Computed values

| Formula | Symmetry | Case | Theory | Remark | Result | lab value |
|---|---|---|---|---|---|---|
| MnFe3Pd3Ni | Pmm2 | at 2 GPa | r2SCAN meta-GGA | - | density of states within about 0.2 eV of the Fermi level 0.596 states/eV per atom; spin polarisation near the Fermi level -55.51 %; largest spin moment on one atom 3.874 μB | - |
| NpN | P6₃/mmc | - | HSE06 hybrid DFT | - | density of states within about 0.2 eV of the Fermi level 0.098 states/eV per atom; spin polarisation near the Fermi level 76.58 %; largest spin moment on one atom 3.393 μB | NpN (Fm-3m): ordered moment = 1.4 μB (polycrystal, for Np) |
| Bi₅InSr₂ | Cmmm | +6.75% [100]/[010] shear strain | DFT (PBEsol) | doubtful | density of states within about 0.2 eV of the Fermi level 0.665 states/eV per atom; energy relative to the unstrained cell 11.94 meV/atom | - |
| MnFe6 | C2/m | +2% uniaxial strain along [010] | N12 | not the ground state; doubtful | density of states within about 0.2 eV of the Fermi level 1.640 states/eV per atom; spin polarisation near the Fermi level -3.38 %; largest spin moment on one atom 0.971 μB | - |
| Na2Li2TaO4 | C2/m | - | DFT-LDA | - | density of states within about 0.2 eV of the Fermi level 0.222 states/eV per atom | - |
| Ti₃ZrSi₂ | Fmm2 | - | r2SCAN-L | - | density of states within about 0.2 eV of the Fermi level 0.529 states/eV per atom | - |
| L12 NbCo3 | Pm-3m | - | WC | - | density of states within about 0.2 eV of the Fermi level 0.981 states/eV per atom; mean Fermi velocity 2.620 10⁵ m/s | - |
| GaInNSb | P3m1 | with the lattice vectors of InAlNSb | vdW-DF3-opt1 | doubtful: the k-mesh, or the interpolation on it, may be too coarse | density of states within about 0.2 eV of the Fermi level 0.274 states/eV per atom | - |
| Ga₄Fe₃Mn | P4/mmm | - | r2SCAN meta-GGA | - | density of states within about 0.2 eV of the Fermi level 0.869 states/eV per atom; spin polarisation near the Fermi level -54.55 %; largest spin moment on one atom 2.954 μB | - |
| AlCuNiTi | P3̄m1 | with the lattice vectors of HfNiCuAl | r2SCAN meta-GGA | - | density of states within about 0.2 eV of the Fermi level 0.509 states/eV per atom | - |
| Ir₃Ag₃Co₂ | Amm2 | with the lattice vectors of Co₂Ag₃Cu₃ | DFT-LDA | - | density of states within about 0.2 eV of the Fermi level 1.174 states/eV per atom; spin polarisation near the Fermi level -18.72 %; largest spin moment on one atom 0.803 μB | - |
| SnCuAg₂ | Fm3̄m | - | AM05 | - | density of states within about 0.2 eV of the Fermi level 0.221 states/eV per atom; mean Fermi velocity 11.76 10⁵ m/s | - |
| Hf6SnBi2 | P-62m | +1.5% uniaxial strain along [0001] | HSE06 hybrid DFT | - | density of states within about 0.2 eV of the Fermi level 0.284 states/eV per atom | - |
| TaFePb₂O₆ | P4/mmm | - | r2SCAN meta-GGA | not the ground state | density of states within about 0.2 eV of the Fermi level 0.112 states/eV per atom; spin polarisation near the Fermi level -64.21 %; largest spin moment on one atom 4.078 μB | TaFePb2O6 (alloy, R3m): ordered moment = 3.08 μB (for Fe, 10 K, neutron powder diffraction) |
| AsS | P6₃/mmc | at p = 4.5 GPa | r2SCAN+D3(BJ) | - | density of states within about 0.2 eV of the Fermi level 0.418 states/eV per atom; enthalpy relative to the C2/c structure 382.3 meV/atom | - |
| MgLaPd4In2 | R-3m | - | DFT (PBEsol) | - | density of states within about 0.2 eV of the Fermi level 0.471 states/eV per atom | - |
| Lu₅CSe₄ | I4/m | - | HSE06 hybrid DFT | - | density of states within about 0.2 eV of the Fermi level 0.374 states/eV per atom | - |
| Al₅Cu₃Pt₂ | P4/mmm | [110] axis strained uniaxially by +3.6% | HSE06 hybrid DFT | - | density of states within about 0.2 eV of the Fermi level 0.208 states/eV per atom | - |
| NiMn₄Ta₅ | P4/mmm | at p = 16 GPa | DFT-LDA | - | density of states within about 0.2 eV of the Fermi level 0.561 states/eV per atom | - |
| CsPo | F4̄3m | - | DFT (PBEsol) | - | density of states within about 0.2 eV of the Fermi level 5.174 states/eV per atom; mean Fermi velocity 0.544 10⁵ m/s; energy relative to the Pbam structure 706.5 meV/atom | - |
| VTiSi | P4/nmm | - | mBEEF | - | density of states within about 0.2 eV of the Fermi level 0.535 states/eV per atom | - |
| GaMn₄C₂As | P6̄m2 | at p = 1.5 GPa | r2SCAN meta-GGA | - | density of states within about 0.2 eV of the Fermi level 0.463 states/eV per atom; spin polarisation near the Fermi level -21.43 %; largest spin moment on one atom 2.571 μB | - |
| Hf2IrSi2 | C2/m | - | DFT (PBEsol) | - | density of states within about 0.2 eV of the Fermi level 0.464 states/eV per atom | - |
| ZnMgCa₂N | P4/mmm | - | r2SCAN+SOC | - | density of states within about 0.2 eV of the Fermi level 0.538 states/eV per atom | - |